Compound  Symmetry  Method  Remark  Average volume per atom [Å³/atom]  expt.
Cl<sub>8</sub>HfZr  P2, monoclinic  PET-OMat-S+D3(BJ) (machine-learned potential)  -  27.5  -
PtTi<sub>5</sub>  Cmmm, orthorhombic  r²SCAN  -  16.4  -
CdPb<sub>2</sub>SSn<sub>3</sub>Te<sub>5</sub>  P1, triclinic  GGA-PBEsol  -  29.9  -
AgBiF<sub>2</sub>S  Cmcm, orthorhombic  r2SCAN+D3(BJ)  -  19.2  -
Hf4Ni7PdSn4  P-43m  r²SCAN  -  15.4  -
Ag<sub>3</sub>Ba<sub>3</sub>Ca<sub>2</sub>Pd<sub>3</sub>Sr  C2, monoclinic  PET-OMat-S (machine-learned potential)  -  30.7  -
rhombohedral BaBiO3  R-3  HSE06  -  16.4  volume = 16.58 Å³/atom (diffraction)
RhY<sub>2</sub>Zn<sub>6</sub>  P-3m1, trigonal  SevenNet-0 (machine-learned potential)  -  18.1  -
NpPd2Si2  I4/mmm  MACE-MPA-0 (machine-learned potential)  not the ground state  17.2  -
α-quartz O<sub>2</sub>Si  P3<sub>2</sub>21, trigonal  HSE06  -  13.1  volume = 12.56 Å³/atom (diffraction)
Cd<sub>3</sub>Mg<sub>2</sub>Te<sub>5</sub>  I-4m2, tetragonal  GGA-PBEsol  -  33.9  -
GeAsSe  C2/m  rVV10  -  25.9  GeAsSe (Pnna): volume = 24.94 Å³/atom (diffraction)
Co<sub>5</sub>Ni  P-62m, hexagonal  r²SCAN  -  10.6  -
Co<sub>4</sub>Ga<sub>4</sub>Hf<sub>4</sub>Ir<sub>3</sub>Rh  P-43m, cubic  PET-OMat-S (machine-learned potential)  -  15.0  -
Ag<sub>6</sub>Pd<sub>7</sub>  R-3m, rhombohedral  EAM (force field)  -  16.4  -
CsKSb<sub>2</sub>Zn<sub>2</sub>  C2/m, monoclinic  PET-MAD-S 1.6 (machine-learned potential)  -  33.5  -